In the lab, In0.75Ga0.25P (P63mc) shows a band gap of 1.6 eV (nanostructure, 10 K, photoluminescence assigned to band-to-band emission). HSEsol gives GaIn₃P₄ (Amm2) (Amm2 ordering) a calculated energy band gap of 1.36 eV.

PBEsol predicts that Al₅As₅Ga₃N₃ (Cm) ((100) in-plane biaxial strain of +1%) has an a of 23.19 Å, a lattice parameter b of 3.849 Å, a cell length c of 6.702 Å, a ρ_calc of 4.226 g cm⁻³, a mean nearest-neighbour distance of 2.152 Å and a shortest bond length from Ga to its first coordination sphere of 1.937 Å.

PBEsol gives GeO₈Si₂W (C2/m) (+1% uniaxial deformation along [010], cell otherwise fixed) a mean nearest-neighbour distance of 1.831 Å, a shortest bond length from W to its first coordination sphere of 1.964 Å and a distance from W to its farthest first-shell neighbor of 1.980 Å.

Experimentally, unstrained SiO2 (amorphous, fused silica) has a band gap of 9.0 eV (298 K). HSE06 predicts that SiO2 (Pna21) (+2.25% shear strain between [100] and [010]) has a calculated energy band gap of 7.42 eV.

LDA predicts that C₂SiTi (P3m1) has a calculated smallest direct gap of 1.020 eV.

PBE gives Hg₃Mg₃SSe₅ (Cm) a calculated smallest direct gap of 0.320 eV.

In experiments on unstrained ZnRh2O4 (spinel, Fd-3m), the band gap is 2.2 eV (approximate value). HSE06@PBE predicts that ZnRh2O4 (Fd-3m) (+2% biaxial strain in the (001) plane) has a calculated smallest direct gap of 2.602 eV.

SevenNet-0 (machine-learned potential) predicts that CGe₅Si₆ (Cm) (+3.6% [001]/[010] shear strain) has a strain-induced change in total energy of 2.318 meV per atom and a shearing stress of 1.059 GPa.

GW (G₀W₀@PBE) gives Cd₂MgSeTe₂ (P3m1) a calculated energy band gap of 1.08 eV.

r²SCAN gives Co₄GeSi₃ (R3) an a of 6.254 Å, a cell length c of 7.713 Å, a ρ_calc of 7.486 g cm⁻³, a mean nearest-neighbour distance of 2.310 Å, a shortest bond length from Ge to its first coordination sphere of 2.344 Å and a distance from Ge to its farthest first-shell neighbor of 2.757 Å.

PBEsol gives Ag₂Se (Cmce) an average DOS within approximately ±0.2 eV of the Fermi level of 0.087 states/eV per atom.

PBE gives PtW₃ (Pm3̄m) (at the lattice parameters of Ni₃Pt) a calculated energy band gap of 0.00 eV.